rock-salt boron nitride
functional: rev-vdW-DF2
volume: 5.4 Å3/atom
experiment: BN (F-43m): volume 5.91 Å³/atom (diffraction)

CuIn4 in I4/mmm
functional: r2SCAN
volume: 22.6 Å3/atom

elemental silicon in Pm-3m, biaxially strained by +1% in the (111) plane
functional: PET-OMAD-S (machine-learned potential)
volume: 15.9 Å3/atom
experiment: unstrained Si (Fd-3m): volume 20.02 Å³/atom (298 K, diffraction)

zinc monoselenide, biaxially strained by +2% in the (001) plane
functional: RPBE
volume: 25.8 Å3/atom
experiment: unstrained ZnSe (F-43m): volume 22.55 Å³/atom (diffraction)

InBP2 in P3m1
functional: PBE
volume: 18.7 Å3/atom

Zr5CN4 in I4/m
functional: r2SCAN
remark: doubtful
volume: 12.3 Å3/atom

MgZn2-type YRe2
functional: PET-MAD-S 1.6 (machine-learned potential)
volume: 18.8 Å3/atom

BaCaZr2O6 in P4/mmm
functional: PBEsol
volume: 14.1 Å3/atom